First-principles data

According to optB86b-vdW, tetragonal scandium indium nitride Sc3In2N5 in I4/mmm has a formation energy of -1.22 eV/atom.
At the hybrid DFT (HSE06) level, trigonal scandium indium nitride ScInN2 in P3m1 (constrained to the ScGaN2 lattice) shows a theoretical band gap of 2.99 eV.
According to PBE+D3(BJ), tetragonal copper indium gallium telluride Cu2InGaTe4 in I-4 has a formation energy of -0.20 eV/atom.
According to DFT-PBE, a sheet of In6Se5S (+2% biaxial strain in its plane) has an electron effective mass of 0.18 m_e.
According to DFT-PBEsol, orthorhombic strontium calcium ruthenium oxide SrCaRu2O6 in Amm2 has a longest distance from O to its first shell of neighbours of 2.027 Å.
According to PET-OMat-S (machine-learned potential), WFeCu2Sb2 in P4mm (+3% uniaxial strain along [110]) has an energy relative to the unstrained cell of 6.741 meV/atom and a uniaxial stress, positive in tension of 4.274 GPa.
According to PET-MAD-S 1.6 (machine-learned potential), D022 VAl3 in I4/mmm ((001)-plane biaxial strain: +1.2%) (remark: without LO-TO splitting) has a highest zone-center phonon of 382 cm-1.
At the PBE+D3 level, α-NaAlO2 in R-3m (-1.2% biaxial strain in the (0001) plane) shows a theoretical smallest direct gap of 5.134 eV.
According to DFT (LDA), ScAlO3 in C2/m (+1.5% biaxial strain in the (001) plane) has a lattice constant a of 11.02 Å, a lattice constant b of 3.008 Å, a lattice constant c of 6.462 Å, a density of 3.872 g/cm³, a mean distance to the nearest neighbour of 1.908 Å and a shortest distance from O to its first shell of neighbours of 1.797 Å. Measurements on unstrained ScAlO3 (perovskite, Pnma) find a density of 4.28 g/cm³.
According to SevenNet-0 (machine-learned potential), tetragonal SmFe2Pb2 intermetallic in I4/mmm has a lowest optical phonon at the zone centre (negative if imaginary) of -50.93 cm⁻¹.
According to SevenNet-l3i5 (machine-learned potential), rhombohedral hafnium titanium carbide HfTiC2 in R-3m has a volume of 11.4 Å³/atom.
According to DFT-PBE, tetragonal Ni3Ag3Sn2 intermetallic in P4mm (under 10 GPa pressure) has a volume of 15.0 Å³/atom.
According to DFT (r2SCAN), orthorhombic CoIrAl2 intermetallic in Pmma (remark: doubtful: it includes the strain energy of another functional's geometry) has a formation energy of -0.61 eV/atom.
At the DFT-PBEsol level, a sheet of MoSSe (remark: doubtful) shows an ionization potential of 5.31 eV.
At the DFT (LDA) level, tetragonal BaFe2PAs in I4mm (uniaxial strain ε = +3.6% along [110]) shows a density of states within about 0.2 eV of the Fermi level of 0.549 states/eV per atom.
According to DFT-PBEsol, Ti2CGe MAX phase in P63/mmc has a volume of 13.0 Å³/atom.
At the DFT-PBEsol level, Zr2SiGe in Pmmm shows a density of states within about 0.2 eV of the Fermi level of 0.418 states/eV per atom and a mean Fermi velocity of 4.099 10⁵ m/s.
At the MACE-MPA-0 (machine-learned potential) level, cubic mercury oxide HgO2 in Pa-3 shows a volume of 14.9 Å³/atom. When HgO2 (Pbca) is measured, the volume is 14.62 Å³/atom (diffraction).
At the DFT (LDA) level, monoclinic barium titanium tin oxide Ba4TiSnO8 in C2/m shows a volume of 15.4 Å³/atom.
At the PBE+U level, Ag5Cr2Ni5O12 in C2 shows a magnetic moment of 0.29 μB/atom.
According to TPSS, cubic LaAlO3 (ε = -4.5% along [111], all other strain components zero) has a theoretical band gap of 3.36 eV. As measured, unstrained LaAlO3 (perovskite, R-3c) has a band gap of 5.6 eV.
According to DFT-PBEsol, Pd2RuNiGe2 in P-6m2 (at 5 GPa) has a density of states within about 0.2 eV of the Fermi level of 0.537 states/eV per atom.
According to optB88-vdW, CaPCl in I4mm has a volume of 27.5 Å³/atom.
At the PET-MAD-S 1.6 (machine-learned potential) level, Pb3S2Se in Immm (+1.5% uniaxial strain along [100]) shows a volume of 27.8 Å³/atom.
According to DFT-PBE, L12 Ag3Au has a lowest optical phonon at the zone centre (negative if imaginary) of 92.66 cm⁻¹.
According to PBE+U, monoclinic strontium chromium oxide Sr4CrO6 in C2/c has a theoretical gap between filled and empty bands at the mesh's k-points, which can be wider than the band gap (0 if under 0.1 eV) of 1.09 eV.
At the DFT-PBEsol level, monoclinic magnesium cadmium zinc oxide MgCdZn2O4 in Cm shows a lattice constant a of 12.21 Å, a lattice constant b of 3.319 Å, a lattice constant c of 5.768 Å, a density of 5.338 g/cm³, a mean distance to the nearest neighbour of 1.999 Å and a β of the conventional cell of 118.0 °.
At the MEAM (force field) level, hcp Mn in P63/mmc shows a volume of 12.5 Å³/atom. Measurements on Mn (I-43m) find a volume of 12.20 Å³/atom (diffraction).
At the DFT (r2SCAN) level, CuInW2O8 in P2 (-2% uniaxial strain along [001]) (remark: doubtful) shows an electron effective mass of 1.90 m_e.
At the DFT-PBEsol level, rhombohedral sodium lithium niobium oxide NaLiNb2O6 in R3 ((0001)-plane biaxial strain: -1%) shows a hole mass (harmonic mean over directions) of 2.431 m_e, an energy relative to the unstrained cell of 1.759 meV/atom and a mean in-plane stress, positive in tension of -2.165 GPa.
At the PET-OMat-S (machine-learned potential) level, TiWO5 in Amm2 (+2.4% biaxial strain in the (001) plane) shows a volume of 13.9 Å³/atom.
According to DFT-PBEsol, BaGdSi4 in Immm (-1% biaxial strain in the (010) plane) has a magnetic moment of 1.15 μB/atom.